compound	symmetry	case	method	remark	largest local magnetic moment (spin contribution) [μ_B]	experimental value
ordered Ge0.5Si2.5N4	Pm	neutral nitrogen-site vacancy (site 8 of 8), supercell of 28 atoms	mBJ	doubtful	0.180	-
CaMn2Sb2	P-3m1	-	GGA-PBE	-	3.828	ordered moment 2.8 μB (trigonal CaAl2Si2-type, for Mn, neutron diffraction)
ZnMnS2	-	film with its surfaces parallel to the (110) planes, t_film ≈ 7 Å, surface ∥ parent {100}_cubic, outermost Mn → Ba	HSE06 hybrid DFT	-	4.188	-
Sn2SeTe	R-3m	neutral Te vacancy, 28-atom cell	PW91	-	0.002	-
MnGeCl6	R3	free-standing 2D crystal, thickness 1 layer	DFT-LDA	-	4.276	-
rhombohedral CrCl3	R-3	sheet, 2 layers	vdW-DF-cx	-	2.946	-
AgCrTe2	R3m	-	GGA-PBE	-	3.040	-
AlFeF5	Immm	(100)-oriented surface, 9.0 Å thick layer	GGA-PBE	-	3.350	-
AlFe2Mn	Immm	+0.75% in-plane biaxial strain, (100)-oriented (pseudocubic {110})	LAK	doubtful: the moment doesn't fit the electron count, so bands are partly filled on this k-mesh	3.575	-
NiPtF6	R-3	-	DFT-LDA	-	1.538	-
MnCl2	Ccce	-	r2SCAN meta-GGA	-	4.394	-
CuFeOSe	P3m1	(11-20) surface, 7.0 Å film	r2SCAN meta-GGA	not the ground state	3.482	-